With r2SCAN meta-GGA, we obtain for BaRhAsO₆ (space group P-31c) a mean atomic volume of 14.3 Å³ per atom.

With r2SCAN meta-GGA, we obtain for Ba₂RuPbS₆ (space group P4/mmm) a mean atomic volume of 25.3 Å³ per atom.

With HSE06 hybrid DFT, we obtain for LaNi₃PtGa₆ (space group Amm2) a mean atomic volume of 15.6 Å³ per atom.

With GGA-PBEsol, we obtain for Pb₅HgSe₆ (space group C2/m) (+0.75% biaxial strain in the (001) plane) a mean atomic volume of 27.7 Å³ per atom.

With GGA-PBEsol, we obtain for TiW₃CN₃ (space group P3m1) a mean atomic volume of 10.0 Å³ per atom.

Calculations on Cd₄Hg₂SeSTe₄ (space group C222) (+1% biaxial strain in the (001) plane) with HSE06 hybrid DFT yield a mean atomic volume of 32.7 Å³ per atom.

Calculations on Sb2S7 (space group P-1) (-1% biaxial strain in the (001) plane) with r²SCAN+D3(BJ) yield a mean atomic volume of 25.9 Å³ per atom.

Calculations on RhNiAgIn₃ (space group Amm2) with BEEF-vdW yield a mean atomic volume of 18.1 Å³ per atom.

Calculations on CaAuIn₃ (space group I4mm) with GGA-PBEsol yield a mean atomic volume of 24.7 Å³ per atom.

With DFT-LDA, we obtain for MnTe2 (space group Cmce) a mean atomic volume of 23.1 Å³ per atom. Experiment gives MnTe2 (Pa-3) a volume of 27.89 Å³/atom (diffraction).

With GGA-PBEsol, we obtain for Ag6BiSbO8 (space group R3) a mean atomic volume of 14.3 Å³ per atom.

With r2SCAN meta-GGA, we obtain for Ca₄N₂ClI (space group R-3m) a mean atomic volume of 20.9 Å³ per atom.

Calculations on C₂HgN₂ (space group I-42d) (at 2 GPa) with PET-OMat-S+D3(BJ) (machine-learned potential) yield a mean atomic volume of 18.0 Å³ per atom. Experimentally, C2HgN2 (I-42d) at ambient pressure has a volume of 20.64 Å³/atom (diffraction).

Calculations on TiPtTe₄ (space group P2/m) with rev-vdW-DF2 yield a mean atomic volume of 26.6 Å³ per atom.

Calculations on Zr₆AlSi (space group P-6m2) with PET-OMAD-S (machine-learned potential) yield a mean atomic volume of 19.8 Å³ per atom.

With PET-MAD-S 1.6 (machine-learned potential), we obtain for Ti₃Te (space group Pm-3n) a mean atomic volume of 17.3 Å³ per atom.

With SevenNet-l3i5 (machine-learned potential), we obtain for V₅CuFe₄ (space group P4/mmm) (remark: doubtful: it relaxed to a cell whose proportions differ from the given one's by over 8%) a mean atomic volume of 12.2 Å³ per atom.

With GGA-PBEsol, we obtain for YIn₅AlN₇ (space group R3m) (-1% biaxial strain in the (0001) plane) a mean atomic volume of 12.0 Å³ per atom.

With MACE-MPA-0 (machine-learned potential), we obtain for V3RuNi3Si5 (space group R3m) a mean atomic volume of 14.2 Å³ per atom.

Calculations on CuSe (space group I4/m) with r2SCAN meta-GGA yield a mean atomic volume of 20.7 Å³ per atom. As measured, CuSe (P63/mmc) has a volume of 19.31 Å³/atom (diffraction).

With HSE06+D3, we obtain for C₇H₅P (space group Pc) a mean atomic volume of 12.5 Å³ per atom.

Calculations on NaCaCoH₆ (space group F-43m) with HSE06 hybrid DFT yield a mean atomic volume of 9.4 Å³ per atom.

Calculations on Cr₂NbWN₄ (space group P3m1) (+0.8% biaxial strain in the (0001) plane) with GGA-PBEsol yield a mean atomic volume of 11.1 Å³ per atom.

Calculations on NbNi₂ (space group Fd-3m) (+1.6% biaxial strain in the (001) plane) with PET-OMat-S (machine-learned potential) yield a mean atomic volume of 13.2 Å³ per atom.

Calculations on SrCaZrVO6 (space group F-43m) with PET-OMat-S (machine-learned potential) yield a mean atomic volume of 12.9 Å³ per atom.

Calculations on SmB₅C (space group P4mm) (+0.5% biaxial strain in the (001) plane) with SevenNet-l3i5 (machine-learned potential) yield a mean atomic volume of 9.8 Å³ per atom.

Calculations on Zr₃MoCo₂Cu₂ (space group P4mm) with r2SCAN meta-GGA yield a mean atomic volume of 15.7 Å³ per atom.

With r2SCAN meta-GGA, we obtain for Y₃In₄Al₂ (space group C2/m) a mean atomic volume of 23.7 Å³ per atom.

Calculations on SrSn₃Ti₄O₁₂ (space group Amm2) (at 16 GPa) with MACE-MPA-0+D3(BJ) (machine-learned potential) yield a mean atomic volume of 11.4 Å³ per atom.

With GGA-PBEsol, we obtain for Ti6CuTe2 (space group P-62m) a mean atomic volume of 17.1 Å³ per atom.

Calculations on CaIrSiSn (space group Cmc2₁) (at 2 GPa) with PET-OMat-S (machine-learned potential) yield a mean atomic volume of 20.1 Å³ per atom.

Calculations on Mn14RuCo (space group P4/mmm) with GGA-PBEsol yield a mean atomic volume of 10.5 Å³ per atom.